In the lab, NiSi (P213) shows a bulk modulus of 161 GPa (powder, diamond anvil cell XRD at room temperature). We ran LDA on epsilon-FeSi-type nickel monosilicide and found that its bulk elastic modulus is 218 GPa.

When PbSi4C5 [P3m1] is calculated with PBE, the volume per atom is 11.9 Å³ per atom.

We ran optB88-vdW on AuBiCl4 [C2/m, monoclinic] and found that its min. optical phonon freq. at Γ (imag. as negative) is -133.2 cm-1.

We ran PBEsol on Mg4ZrSnO8 [P2/m, monoclinic] and found that its min. optical phonon freq. at Γ (imag. as negative) is 100.3 cm-1, its direction-averaged optical dielectric constant is 3.704 and its long-wavelength refractive index n_∞ averaged over polarisation directions is 1.925.